Computed values

TiRuAl2 (P4/mmm) by LDA -> formation energy -0.51 eV/atom
As1 Ir4 Sb3 Se4 (R3, No. 146) by WC (remark: doubtful: it includes the strain energy of another functional's geometry) -> energy of mixing from IrSbSe and IrAsSe in the P213 structure 21.94 meV/atom
Br6 Li2 Pb1 Sn1 (Pm, No. 6) by rev-vdW-DF2 -> volume 31.3 Å³/atom
Cd2 Hg2 Se5 Zn1 (Cm, No. 8), (001)-plane biaxial strain: -0.75% by HSE06 -> volume 27.7 Å³/atom
Bi1 Gd2 O2 (I4/mmm, No. 139), (001)-plane biaxial strain: -1% by r2SCAN (remark: without LO-TO splitting) -> highest zone-center phonon frequency 521 cm-1
Nb1 Os1 Sb1 (F-43m, No. 216) by PBEsol (remark: doubtful: the gap is so narrow that the bands may be inverted) -> mean electron effective mass 0.29 m_e
Fr1 Nb1 S4 Tl2 (I-42m, No. 121), +0.8% strain applied along the [110] axis by r²SCAN+D3(BJ)-ATM -> calculated smallest direct gap 2.832 eV
Cs1 Ga1 In1 O4 Rb1 (I-4, No. 82), pressure: 6 GPa by optB88-vdW -> calculated band gap 2.38 eV
Ni1 Pt7 (Fm-3m, No. 225), +2% (001) biaxial strain, out-of-plane dimension fixed by MACE-MPA-0 (machine-learned potential) -> energy relative to the unstrained cell 18.18 meV/atom, mean in-plane stress, positive in tension 9.048 GPa
O8 Sr6 Zr1 (Fm-3m, No. 225) by rigid-ion Morse (force field) -> bulk modulus 71 GPa
delafossite silver aluminate (R-3m, No. 166) by PBEsol -> calculated band gap 1.50 eV; vs lab value: band gap 3.2 eV (3-layer polytype, powder, diffuse reflectance)
Hg1 Pb3 S3 Se1 (R3m, No. 160) by r2SCAN -> mean electron effective mass 0.24 m_e
NaNCO (R3m), at 2.5 GPa by r2SCAN -> lattice constant a 3.436 Å, lattice constant c 15.03 Å, density 2.108 g/cm³, mean distance to the nearest neighbour 1.490 Å, shortest distance from O to its first shell of neighbours 1.224 Å, longest distance from O to its first shell of neighbours 1.224 Å; vs lab value: NaNCO (F5_1 type, R3m) at ambient pressure: density 1.937 g/cm³; NaNCO (R3m) at ambient pressure: a = 3.576, c = 15.1 Å
B2 Pd1 Pt1 (I-4m2, No. 119), pressure: 4.5 GPa by HISS+SOC -> volume 12.9 Å³/atom
Ga1 La2 Pd1 (Amm2, No. 38) by PBEsol (remark: doubtful) -> transverse speed of sound in a polycrystal 1.095 km/s, elastic Debye temperature 126.0 K
Ba1 Co1 Ir1 O6 (P312, No. 149) by HSE06 -> volume 13.9 Å³/atom